BaSm2CuO5 (Pnma) by revPBE+D3 -> mean atomic volume 14.5 Å³/atom [measured: volume 14.42 Å³/atom (diffraction)]
AsI3 (R-3) by vdW-DF3-opt2 (remark: it relaxed far from the starting structure) -> mean atomic volume 36.4 Å³/atom [measured: volume 40.19 Å³/atom (diffraction)]
CuV2S4 (Fd-3m) by HSE06+D3 -> mean atomic volume 16.6 Å³/atom
Sn4As3 (R-3m) by r2SCAN -> mean atomic volume 25.4 Å³/atom [measured: volume 24.76 Å³/atom (diffraction)]